Calculated properties

compound  space group  system  method  computed direct band gap [eV]  measured
chalcopyrite ZnGeP2  I-42d  -1.5% biaxial strain in the (001) plane  DD-RSH-CAM  2.109  unstrained ZnGeP2 (I-42d): smallest direct gap = 2.39 eV (300 K, reflectance spectra)
YSc2In2N5  R-3m, No. 166  -  PBEsol  1.761  -
MgZn5S3Se3  P3m1, No. 156  biaxial ε_∥ = +1.2%, (0001) plane  OFR2  1.851  -
Sr2CuInO3S  P4/nmm, No. 129  -  HISS+SOC  2.745  band gap = 2.29 eV (powder, diffuse reflectance)